## Ru2NbAl (#225)
r2SCAN+rVV10 results
E_form: -0.74 eV atom⁻¹

## NaBaGaS3 (#62)
an estimate of Ce³⁺'s light (PBEsol ΔSCF and a learned potential's force constants, scaled to measurement) results
est. Ce(III) 5d-to-4f transition energy in emission: 2.82 eV

## TaRh4Zn3 (#123), pH: 7
a Pourbaix diagram (r2SCAN, with tabulated energies of ions and oxides) results
thermodynamic driving force for aqueous decomposition at pH 7 and a potential of 0 V: 0.23 eV atom⁻¹
fraction of non-O, non-H atoms dissolved or released as gas at pH 7 and 0 V: 31 %
volume of oxygen-bearing solid decomposition products relative to the original volume at 0 V and pH 7: 0.5

## PbGe4Te4Se (#160)
the study of doping limits (r2SCAN, against HSE06's band edges) results
n-type doping limit (E_CBM − EF): 0.71 eV
p-type Fermi-level pinning energy above the valence-band maximum: -0.22 eV

## La3RhO6 (#148)
G0W0@r2SCAN, before the exciton results
calculated Eg (G0W0, no excitonic correction): 3.14 eV

## CdAlSbTe (#160)
DFT (r2SCAN) results
volume: 32.0 Å³ per atom

## B15AsSe16 (#8)
r2SCAN+D4 results
modulus of rigidity (G): 31 GPa
Young's modulus (Y): 74 GPa

## Cs3CdTe3 (#12)
DD-RSH-CAM with spin-orbit coupling results
calculated energy gap: 2.31 eV